{"formula": "GaO6Y3", "sg": "Cmc21", "case": "at 10 GPa", "xc": "DFT-r2SCAN", "calculated bandgap [eV]": 4.54, "experiment": "GaO6Y3 (Cmc21) at ambient pressure: band gap = 5.49 eV (powder, UV-visible absorption)"}
{"formula": "Cd2SSeTe3Zn3", "sg": "Cm", "case": "Cm atomic arrangement with 56% mixed pairs", "xc": "DFT-HSE06", "calculated bandgap [eV]": 1.03}
{"formula": "Na4In4As3P", "sg": "P1", "xc": "sX-LDA", "calculated bandgap [eV]": 0.47}
{"formula": "AlTiZn", "sg": "P63/mmc", "case": "uniaxially strained by +2% along [1-100], zero transverse strain", "xc": "DFT (LDA)", "calculated bandgap [eV]": 0.00}
{"formula": "AlGa2N4Y", "sg": "C2/m", "xc": "DFT-PBEsol", "calculated bandgap [eV]": 1.48}
{"formula": "FeSi-type chromium monogermanide", "case": "-0.75% uniaxial deformation along [111]", "xc": "DFT (LDA)", "calculated bandgap [eV]": 0.00}
{"formula": "cubic antiperovskite OSiSr3", "xc": "B3PW91", "calculated bandgap [eV]": 0.74, "experiment": "OSiSr3 (Pnma): band gap = 0.84 eV (powder, diffuse reflectance)"}
{"formula": "CsH (cesium hydride)", "sg": "Pm-3m", "case": "under biaxial strain of +3% in the (111) plane", "xc": "DFT-HSE06", "calculated bandgap [eV]": 3.53, "experiment": "CsH (Fm-3m): band gap = 4.4 eV (at zero pressure)"}
{"formula": "Ge3N4O2Si", "sg": "P1", "xc": "DFT-HSE06", "calculated bandgap [eV]": 5.04}
{"formula": "RuPtCu2Al2", "sg": "Fmm2", "xc": "HSEsol+SOC", "calculated bandgap [eV]": 0.00}
{"formula": "In3La3RhSn2", "sg": "P-62m", "xc": "PBEsol+SOC", "calculated bandgap [eV]": 0.00}
{"formula": "Ni3Au4", "sg": "I4/mmm", "xc": "DFT-r2SCAN", "calculated bandgap [eV]": 0.00}
{"formula": "LiBiO3 (lithium bismuthate)", "sg": "R3c", "xc": "GW (G₀W₀@PBEsol)", "calculated bandgap [eV]": 1.58, "experiment": "LiBiO3 (Pccn): optical gap = 1.8 eV (diffuse reflectance)"}
{"formula": "Al3As3BiIn", "sg": "Amm2", "xc": "B3LYP", "calculated bandgap [eV]": 1.21}
{"formula": "Ce2Cl5O2", "sg": "Cmmm", "case": "under biaxial strain of -0.75% in the (010) plane", "xc": "r2SCAN+D3(BJ)-ATM", "calculated bandgap [eV]": 0.00}
{"formula": "MoP2 (molybdenum diphosphide)", "sg": "Cmc21", "case": "at 9 GPa", "xc": "DFT-HSE06", "calculated bandgap [eV]": 0.00, "experiment": "MoP2 (orthorhombic Cmc21) at ambient pressure: band gap = 0 eV (metallic, no gap)"}
{"formula": "AsGa2In4P5", "sg": "P3m1", "case": "+4.5% uniaxial deformation along [1-100]", "xc": "DFT-HSE06", "calculated bandgap [eV]": 0.64}
{"formula": "InGeP", "sg": "P63mc", "xc": "WC", "calculated bandgap [eV]": 0.00}
{"formula": "Ca2MgO3", "sg": "P-3m1", "xc": "evGW0@r2SCAN", "calculated bandgap [eV]": 6.90}
{"formula": "CsCdInCl6", "sg": "P312", "xc": "DFT-HSE06", "calculated bandgap [eV]": 5.12}
{"formula": "Sc2MnAg", "sg": "P4/mmm", "xc": "PBEsol+DMFT", "calculated bandgap [eV]": 0.00}
{"formula": "PdRhV6", "sg": "Pm-3", "xc": "DFT-HSE06", "calculated bandgap [eV]": 0.00}
{"formula": "ordered ScSi0.25Ge0.75", "sg": "Cm", "case": "Cm atomic arrangement", "xc": "TM", "calculated bandgap [eV]": 0.00}
{"formula": "Mg4SSe2Te", "sg": "C222", "case": "-0.8% uniaxial deformation along [001]", "xc": "DFT-PBEsol", "calculated bandgap [eV]": 2.18}
{"formula": "HgPb2SSe2", "sg": "Cmc21", "xc": "optB88-vdW", "calculated bandgap [eV]": 0.25}
{"formula": "HfZr2CrN4", "sg": "C2", "case": "on the lattice of HfZr2TiN4", "xc": "DFT-HSE06", "calculated bandgap [eV]": 0.00}
{"formula": "Cs2F5Mn", "sg": "P4/mmm", "case": "under biaxial strain of +1.5% in the (001) plane", "xc": "DFT-HSE06", "remark": "not the ground state", "calculated bandgap [eV]": 3.13}
{"formula": "CoMo5", "sg": "C2/m", "xc": "DFT-HSE06", "calculated bandgap [eV]": 0.00}
{"formula": "GaLuSn2", "sg": "P4/nmm", "xc": "WC", "calculated bandgap [eV]": 0.00}
{"formula": "Zr2VS4Te2", "sg": "Cm", "xc": "HSE03", "calculated bandgap [eV]": 0.00}
{"formula": "GeSe2", "sg": "I-42d", "case": "at 4 GPa", "xc": "DFT (LDA)", "calculated bandgap [eV]": 0.55, "experiment": "GeSe2 (amorphous) at ambient pressure: optical gap = 2.18 eV (298 K, Tauc gap)"}
{"formula": "CsCaSbCl6", "sg": "P312", "case": "+1% biaxial strain in the (0001) plane", "xc": "DD-r2SCANH", "calculated bandgap [eV]": 5.97}